Simulation summary

compound; symmetry; case; method; remark; result; experiment
CaGa₂As₂O₇; R32; -; MACE-MPA-0 (machine-learned potential); -; formation energy -1.97 eV/atom; -
Cu₂AgSn₂; P3̄m1; -; PBEsol; -; bulk modulus 86 GPa; -
Ta₃NbVN₅; P3m1; -; LDA; -; density of states within about 0.2 eV of the Fermi level 0.086 states/eV per atom; -
Y2AuO2; I4/mmm; -; LDA; -; formation energy -2.90 eV/atom; -
Cs₂TeO₄ (cesium tellurate); I4/mmm; -; SevenNet-l3i5 (machine-learned potential); doubtful: it relaxed to a cell whose proportions differ from the given one's by over 8%; lowest optical phonon at the zone centre (negative if imaginary) 59.83 cm⁻¹; -
GaAlB₃N₅; R3m; +1.5% biaxial strain in the (0001) plane; r2SCAN; -; strain normal to the (0001) plane -0.387 %; -
Y₇InO₁₂; Pm; -; r2SCAN+rVV10; -; volume 12.6 Å³/atom; -
TaNb3Rh4In2; Amm2; -; r2SCAN; -; mean distance from Nb to its 14 nearest neighbours 2.960 Å; -
Li2In2Se3Te; C2; -; LDA; -; volume 26.2 Å³/atom; -
wurtzite MgSe; P63mc; +2.4% biaxial strain in the (10-10) plane; r2SCAN; -; "energy relative to the unstrained cell 6.827 meV/atom; mean in-plane stress, positive in tension 1.756 GPa"; -
FeNi3; P4/mmm; on the lattice of FePt3; PBEsol; -; "density of states within about 0.4 eV of the Fermi level 1.650 states/eV per atom; spin polarisation near the Fermi level -15.03 %; highest zone-centre vibration of the computed cell 127.8 cm⁻¹; largest spin moment on one atom 3.375 μB"; unstrained FeNi3 (Pm-3m): ordered moment = 2.75 μB (for Fe, neutron diffraction)
Al₄GeO₈; C2/m; -; r2SCAN; -; volume 9.9 Å³/atom; -